brucite-type Fe(OH)$_{2}$; r2SCAN+U+rVV10; formation energy -1.25 eV/atom [observed: formation enthalpy = -568.19 kJ/mol (298 K)]
intermetallic Sr$_{2}$Au$_{6}$Ga$_{3}$ (R-3c); r²SCAN; computed band gap 0.00 eV
manganese zinc nitride Mn$_{2}$ZnN (Cmcm), u: 6.3, double counting: fixed, bands: pbesol, kelvin: 600; PBEsol+DMFT at 600 K with U = 6.3 eV, no U on the anions and a fixed double counting; magnetic ions' share of the states at the poorer edge of the gap by DMFT, taken as 0 if there is no gap or a wide band sets it 0.00 %
magnesium zirconium nitride MgZrN$_{2}$ (I4$_{1}$/amd); r2SCANh; computed band gap 1.62 eV
SrMg5Bi4 (P-3m1); r2SCAN+rVV10; magnetic moment 0.00 μB/atom
Sr$_{2}$CuGaO$_{3}$S (P4/nmm); r²SCAN; magnetic moment 0.00 μB/atom
Li2SrSiS4 (I-42m); r²SCAN; shear modulus 27 GPa; Young's modulus 68 GPa
iron aluminum germanide Fe$_{3}$Al$_{2}$Ge (P6$_{3}$/mmc), (0001) surface plane; r²SCAN; surface energy 1.81 J/m2
Nd$_{2}$MgZnAs$_{2}$O$_{2}$ (P-4m2); r2SCAN+rVV10; formation energy -2.12 eV/atom
chalcopyrite MgSiAs$_{2}$, (110) surface plane; r2SCAN+rVV10; ionization potential 5.49 eV
ZrSeS (P3m1); HSE06; computed least direct gap 2.05 eV; computed band gap with spin-orbit coupling 1.19 eV [observed: ZrSeS (alloy, P-3m1): band gap = 1.32 eV (optical absorption)]
niobium chromium silicide Nb$_{4}$CrSi$_{3}$ (I4/mcm); PBEsol; volume 14.8 Å³/atom
intermetallic Co$_{5}$Al (P-62m); r²SCAN; shear modulus 79 GPa; Young's modulus 210 GPa
bixbyite-type Pm$_{2}$O$_{3}$; GW (G0W0@r2SCAN) (remark: 4f levels left out); computed band gap 5.61 eV
layered α-LiAlO$_{2}$, gap: G0W0, wavelength: 150, thickness: 500; an independent-particle absorption spectrum (r2SCAN, shifted to G0W0's gap); computed height of the onset of absorption above the band gap 0.11 eV; refractive index at 150 nm 1.80; birefringence at 150 nm 0.026 [observed: LiAlO2 (phase not stated): refractive index = 1.6223 (at 589 nm, middle principal value)]
LaAgZnAs2 (P21/m); r²SCAN; magnetic moment 0.00 μB/atom
zinc beryllium telluride ZnBeTe$_{2}$ (I-42d); r2SCAN+rVV10; density 5.46 g/cm³; energy above competing phases 6 meV/atom; cohesive energy 3.14 eV/atom
Ba$_{8}$Sb$_{4}$O$_{17}$ (Cm), (001) surface plane; r²SCAN; surface energy 0.69 J/m2
LaNiAs2 (P21/m), no spin; r²SCAN; volume 20.6 Å³/atom
cobalt rhodium selenide CoRh$_{2}$Se$_{4}$ (C2/m); r²SCAN; formation energy -0.44 eV/atom
Ta4NiGa (P4/nbm), (310) surface, no spin; r²SCAN; surface energy 2.86 J/m2
beta-copper tetraborate; HSE06; computed band gap 4.35 eV
Ra$_{2}$CoSi$_{2}$O$_{7}$ (C2/c); r2SCAN+U; magnetic moment 0.00 μB/atom
Zn$_{2}$TeS (Cm); r²SCAN; density 5.08 g/cm³; energy above competing phases 50 meV/atom; cohesive energy 2.77 eV/atom
orthorhombic HgO; r²SCAN; shear modulus 14 GPa; Young's modulus 37 GPa
Rb2PbSe2 (P21/c); HSE06; computed band gap 2.05 eV
Zr6Os7Ga16 (Fm-3m); r²SCAN; volume 16.3 Å³/atom
iron cobalt boride FeCoB$_{2}$ (Pmc2$_{1}$); PBEsol+DMFT at 600 K with a fixed double counting, paramagnetic; paramagnet's gap by DMFT 0.0 eV; mass enhancement by DMFT 1.93; electronic heat capacity coefficient γ by DMFT, per formula unit 20.7 mJ/(mol K²); largest instantaneous local moment along one axis by DMFT 1.84 μB; paramagnet's largest lasting local moment along one axis by DMFT 0.74 μB
Fe$_{2}$GeO$_{4}$ (Fd-3m); r2SCAN+U, by a search for non-collinear orders; net moment with spins free to turn 0.00 μB per formula unit
Sc$_{3}$GeS$_{2}$ (Immm); r²SCAN; density 3.99 g/cm³; energy above competing phases -11 meV/atom; cohesive energy 5.41 eV/atom; states at Fermi level 0.29 per eV per atom
tantalum aluminum boride TaAlB (Cmcm); r²SCAN; shear modulus 139 GPa; Young's modulus 341 GPa
ZnBeSi$_{2}$N$_{4}$ (Pc), (100) surface plane; r²SCAN; surface energy 2.31 J/m2